- orthorhombic EuCrO<sub>3</sub>: DFT-HSE06 calculated electronic band gap 1.8 eV
- AgPt(SO4)2 (space group C2/m): DFT-HSE06 calculated electronic band gap 2.5 eV
- Rb<sub>3</sub>Ni<sub>2</sub>PaO<sub>6</sub> (space group C2/m): r²SCAN+U Ni–O nearest-neighbor distance 2.18 Å, Pa–O nearest-neighbor distance 2.20 Å, Rb–O nearest-neighbor distance 2.79 Å
- Zn<sub>3</sub>OF<sub>4</sub> (space group Cc): r²SCAN shifted to the HSE06 gap refractive index at 589 nm at 11° to the c axis 1.62, 589 nm refractive index along an indicatrix axis inclined at 31° to a 1.65, refractive index at 589 nm for light polarized along b 1.66
- CaAu2 (space group Imma): DFT-r2SCAN V/N 22 Å³ per atom [experimental value: volume 21.88 Å³/atom (diffraction)]
- NpZr<sub>3</sub>N<sub>6</sub> (space group R-3): r²SCAN shifted to the HSE06 gap refractive index for 589 nm light polarised normal to the c axis 3.17, n (E ∥ c, λ = 589 nm) 3.20
- VP<sub>2</sub>H<sub>8</sub>Br<sub>6</sub> (space group I4/m): DFT-HSE06 calculated electronic band gap 1.8 eV
- Zr<sub>2</sub>Cu (space group I4/mmm): DFT-r2SCAN V/N 19 Å³ per atom [experimental value: volume 19.33 Å³/atom (diffraction)]
- Pb2As2O5 (space group P21/c): DFT-r2SCAN As–O nearest-neighbor distance 1.74 Å, Pb–O nearest-neighbor distance 2.29 Å
- Gd<sub>2</sub>SnI<sub>2</sub> (space group P-3m1): r²SCAN+rVV10 occupation n_5d per Gd atom 1.9, occupied Gd 5d band center relative to the valence band maximum -2.52 eV, occupation n_4f per Gd atom 7.1, occupied Gd 4f band center relative to the valence band maximum -5.78 eV, occupation n_5s per Sn atom 1.4, occupied Sn 5s band center relative to the valence band maximum -6.88 eV
- ZrIrPtZn (space group I-4m2): DFT-r2SCAN heat of formation -0.9 eV/atom
- Y<sub>5</sub>Ga<sub>2</sub>Sb (space group I4/mcm): DFT-r2SCAN electric field gradient V<sub>zz</sub> at Ga -4.95 ×10²¹ V/m², EFG asymmetry parameter η at the Ga site 0.17, Ga quadrupolar coupling constant C<sub>Q</sub> (absolute value) 20.5 MHz, highest-frequency Ga NQR line 10.3 MHz, electric field gradient V<sub>zz</sub> at Sb -5.60 ×10²¹ V/m², EFG asymmetry parameter η at the Sb site 0.00
- SrNiPd2Ga4 (space group R-3m): DFT-r2SCAN unscreened free-carrier plasma energy ħω_p 5.35 eV, minimum unscreened ħω_p over polarizations 2.73 eV, energy of the lowest plasmon mode 13.23 eV, LSPR quality factor −ε′/ε″ (λ = 633 nm) 0.13, fraction of incident sunlight absorbed by an opaque specimen 39 %, luminous transmittance T<sub>lum</sub> for a 10 nm thin film 34 %
- Ti<sub>3</sub>IrC (space group Imma): DFT-r2SCAN real part of the relative permittivity at 633 nm 6.7, Im(ε) at 633 nm 19
- Pb<sub>5</sub>Ge<sub>3</sub>O<sub>11</sub> (space group P3): r²SCAN + SOC band gap E<sub>g</sub> including spin-orbit coupling (r2SCAN) 2.70 eV [experimental value: band gap 3.2 eV (single crystal, approximate)]
- CaInGa<sub>2</sub> (space group P4/mmm): DFT-r2SCAN Ca–Ga nearest-neighbor distance 3.12 Å, In–Ga nearest-neighbor distance 3.12 Å